First-principles data

MACE-MPA-0 (machine-learned potential) run on Co2HfSi2 in I4/mmm, no. 139, (001) plane strained biaxially by -0.8% finished: V/N = 13 Å3/atom
LDA run on CsRbSn2Cl6 in P4/mmm, no. 123 finished: V/N = 32 Å3/atom
PET-OMat-S (machine-learned potential) run on PtPdGeSi in Pm, -1% uniaxial strain along [100] finished: V/N = 16 Å3/atom
LDA run on Cd8S7Se in P3m1 finished: V/N = 24 Å3/atom
optB88-vdW run on TiPtSe4 in P2/m, no. 10, under 8 GPa finished: V/N = 20 Å3/atom
GGA-PBE run on MgCdHF3 in Cmcm, no. 63 finished: V/N = 13 Å3/atom
GGA-PBEsol run on Fe5Co4Ni in P4/mmm, no. 123, (001) plane strained biaxially by +0.5% finished: V/N = 11 Å3/atom
rev-vdW-DF2 run on TiWS2Te2 in P3m1 finished: V/N = 22 Å3/atom
PET-OMat-S (machine-learned potential) run on LaYO3 in P3m1 finished: V/N = 15 Å3/atom
PBE+D3(BJ) run on CdZnTe2 in P-4m2, no. 115, (110) plane strained biaxially by -2.4% finished: V/N = 31 Å3/atom
GGA-PBEsol run on Fe6SnGe2Si3 in P3m1, no. 156 finished: V/N = 14 Å3/atom
PET-OMat-S (machine-learned potential) run on RuMn3Te8 in R-3, no. 148 finished: V/N = 22 Å3/atom
SevenNet-l3i5 (machine-learned potential) run on Sn3C3Si2 in P3m1, no. 156 finished: V/N = 17 Å3/atom
rev-vdW-DF2 run on ZrI4 in P-43m, -2% biaxial strain in the (001) plane finished: V/N = 45 Å3/atom
GGA-PBE run on Rb2Ge2Br3I3 in Pmmm, at 1.5 GPa finished: V/N = 36 Å3/atom
CHGNet 0.3.0 (machine-learned potential) run on NiCu3 in R-3m, +1% biaxial strain in the (0001) plane finished: V/N = 12 Å3/atom
PET-MAD-S 1.6 (machine-learned potential) run on tetragonal LiH2N, (110) plane strained biaxially by -4.5% finished: V/N = 7 Å3/atom [measured: unstrained LiH2N (I-4): volume 8.15 Å³/atom (diffraction)]
PET-OMat-S (machine-learned potential) run on Cu2NiSn in F-43m, no. 216, under 15 GPa finished: V/N = 13 Å3/atom [measured: Cu2NiSn (Fm-3m) at ambient pressure: volume 13.26 Å³/atom (diffraction)]
r²SCAN run on InCuSnBi in P3m1, no. 156 finished: V/N = 25 Å3/atom
GGA-PBE run on TiC2O6 in C222, no. 21 finished: V/N = 12 Å3/atom
GGA-PBEsol run on LuPd3 in Pm-3m finished: V/N = 16 Å3/atom [measured: volume 16.43 Å³/atom (diffraction)]
GFN1-xTB (tight binding) run on hcp Cu, (0001) plane strained biaxially by -1.6% finished: V/N = 14 Å3/atom [measured: unstrained Cu (Fm-3m): volume 11.81 Å³/atom (diffraction)]
SevenNet-0+D3(BJ) (machine-learned potential) run on NaLaSn2O6 in Fm-3m, no. 225, under 10 GPa finished: V/N = 13 Å3/atom
GGA-PBE run on LaScSb4 in Amm2 finished: V/N = 27 Å3/atom
rSCAN run on 2H-GeC, input structure: wurtzite (B4) finished: V/N = 12 Å3/atom
GGA-PBEsol run on Li2BiSbO6 in R3 finished: V/N = 11 Å3/atom
GGA-PBE run on Zn2PbSn in Pm, -2% biaxial strain in the (001) plane finished: V/N = 22 Å3/atom
LDA run on HfTi3AlN3 in P-3m1, +3.6% uniaxial strain along [0001] finished: V/N = 12 Å3/atom
GGA-PBEsol run on BaNi2GeAs in C2/m, no. 12 finished: V/N = 20 Å3/atom
LDA run on HfMoN2 in P-3m1, no. 164 finished: V/N = 10 Å3/atom
PBE+D3(BJ) run on SbVCl4I4 in Pmmm, no. 47 finished: V/N = 30 Å3/atom
GGA-PBEsol run on Sn3GeO8 in Pmmm, no. 47 finished: V/N = 12 Å3/atom